With r2SCAN, we obtain for CoPd8 (I4/mmm) a cell volume per atom of 15 Å³/atom. With r2SCAN, we obtain for CaCo4P3 (P4/mmm) a formation energy per atom of -0.7 eV atom⁻¹. Calculations on CeFeNi4 (Cmmm) with r2SCAN yield a cell volume per atom of 14 Å³/atom. With r2SCAN, we obtain for NbCd3 (Pm-3m) a formation energy per atom of 0.1 eV atom⁻¹. With PBE, we obtain for Th5OsAs4 (P4/nmm) a mass per unit volume of 10.21 g/cm3, an energy above the convex hull of competing phases of 36 meV atom⁻¹, an atomization energy per atom of 6.31 eV atom⁻¹ and a DOS at EF of 0.66 per eV per atom. With r2SCAN+U fit to orders, we obtain for CsCoO2 (Pna21) (transition: Néel) a Weiss temperature θ from a fit to spin-configuration energies of -1197 K, a width of the magnon spectrum from mapping the energies of magnetic orders onto a spin model of 142 meV and a spin-wave speed c from a spin model fitted to the energies of magnetic orderings of 45.4 km s⁻¹. With PBE0, we obtain for ferroelectric orthorhombic HfO2 a cell volume per atom of 11 Å³/atom. When HfO2 (P21/c) is measured, the volume is 11.53 Å³/atom (diffraction). Calculations on NaGeCl3 (R3c) with rev-vdW-DF2 yield a mass per unit volume of 2.59 g/cm3 and an energy above the convex hull of competing phases of 6 meV atom⁻¹. Calculations on Ce2NTe (R-3m) with r2SCAN yield a cell volume per atom of 24 Å³/atom. With HSE06, we obtain for LiBePO4 (Pc) a computed Eg^dir of 8.42 eV, a mass per unit volume of 2.67 g/cm3 and an energy above the convex hull of competing phases of 7 meV atom⁻¹. Calculations on PaIr (Cmcm) with r2SCAN yield a mass per unit volume of 16.30 g/cm3, an energy above the convex hull of competing phases of -178 meV atom⁻¹, an atomization energy per atom of 7.72 eV atom⁻¹ and a DOS at EF of 1.14 per eV per atom. With r2SCAN+rVV10, we obtain for MgO2 (Pnnm) a formation energy per atom of -1.9 eV atom⁻¹. Experiment gives MgO2 (Pa-3) a formation enthalpy of -148.9 kcal/mol (298 K). With HSE06+D3, we obtain for SnP2S6 (P312) a cell volume per atom of 22 Å³/atom. With r2SCAN+U, we obtain for Rb2CrF6 (Fm-3m) a mass per unit volume of 3.66 g/cm3. With r2SCANh, we obtain for ilmenite-type CoMnO3 an electronic band gap (r2SCANh hybrid meta-GGA) of 1.66 eV and a difference between the direct and fundamental band gaps (r2SCANh) of 0.03 eV. With PBE, we obtain for SmAlO3 perovskite (non-spin-polarized) a G of 110 GPa and a Young's modulus E of 273 GPa. Experimentally, SmAlO3 (perovskite, Pnma) has a shear modulus of 123 GPa (isotropic aggregate value). With r2SCAN, we obtain for Mg2MnH7 (Cmme) a mass per unit volume of 2.54 g/cm3 and an atomization energy per atom of 2.51 eV atom⁻¹. Calculations on U4Al2C3 (P4/mmm) with PBE yield a formation energy per atom of -0.1 eV atom⁻¹. With HSE06, we obtain for Mn4As2Te (R-3m) a formation energy per atom of -0.5 eV atom⁻¹. Calculations on BaBeP2O7 (C2) with a fit to the RPA's screening (on r2SCAN's bands) yield an inverse screening radius of 1.44 Å⁻¹. With G0W0 from r2SCAN, we obtain for scheelite-type RbTcO4 (I41/a) a computed difference between the direct and fundamental G0W0 band gaps without excitonic effects of 0.00 eV. With r2SCAN, we obtain for Ca3Fe(SO4)4 (Pmm2) a cell volume per atom of 12 Å³/atom. Calculations on La3W2N7 (Fmm2) with r2SCANh yield a computed band-gap energy of 1.5 eV. Calculations on CoZrBr6 (P-31c) with r2SCAN+U (remark: the magnetic order is undecided) yield a net magnetization of 0.0 μB/atom. With r2SCAN, we obtain for NbZn3Ga3 (R-3m) a net magnetization of 0.0 μB/atom. With r2SCAN, we obtain for TlAgMg2F6 (Fm-3m) a mass per unit volume of 6.17 g/cm3, an energy above the convex hull of competing phases of 19 meV atom⁻¹ and an atomization energy per atom of 4.27 eV atom⁻¹. With r2SCAN, we obtain for RbTmO2 (R-3m) a mass per unit volume of 7.26 g/cm3 and an energy above the convex hull of competing phases of -102 meV atom⁻¹. With r2SCAN, we obtain for RbTlBi2O4 (P1) a formation energy per atom of -1.2 eV atom⁻¹. With r2SCAN+rVV10, we obtain for RbW2OF5 (F222) a net magnetization of 0.0 μB/atom. Calculations on CoAuSe2Br4 (C2/c) with r2SCAN+rVV10 yield a net magnetization of 0.0 μB/atom. With r2SCAN+rVV10, we obtain for LiAg2PS4 (I222) a formation energy per atom of -0.5 eV atom⁻¹. With r2SCAN, we obtain for BeVO2(AsO4) (Fdd2) a formation energy per atom of -2.1 eV atom⁻¹.